DFT results

With r2SCAN, we obtain for orthorhombic CsRbLaPd5As2 (Cmcm, no. 63) a shear modulus G of 13 GPa and a Young modulus of 35 GPa. With r2SCAN, we obtain for the tetragonal ordered Mg0.5Zn0.5S (100) surface (P-4m2, no. 115) a surface energy σ of 0.60 J m⁻². Calculations on tetragonal Ta8Cu7Hg2 (I4/mmm, no. 139) with r2SCAN yield a D_calc of 14.29 g cm⁻³, an energy above the convex hull of competing phases of 110 meV per atom, an atomization energy per atom of 5.30 eV atom⁻¹ and a N(EF) of 0.65 per eV per atom. Calculations on tetragonal Be2SnGeP4 (I-4, no. 82) with HSE06 yield a calculated direct gap Eg^dir of 1.85 eV. Calculations on tetragonal Pt6AlPb (I4/mmm, no. 139) with r2SCAN yield an enthalpy of formation of -0.38 eV atom⁻¹. With r2SCAN, we obtain for tetragonal LiBaSrBiSe (P4/nmm, no. 129) an ε_elec from r2SCAN of 7.55. Calculations on Ga2S3 (I-4) with r²SCAN+rVV10 yield a cell volume per atom of 22.6 Å³/atom. In experiments on Ga2S3 (Cc), the volume is 21.34 Å³/atom (294 K, diffraction). With r2SCAN, we obtain for monoclinic Ti10O13 (C2/m, no. 12) a K0 of 212 GPa.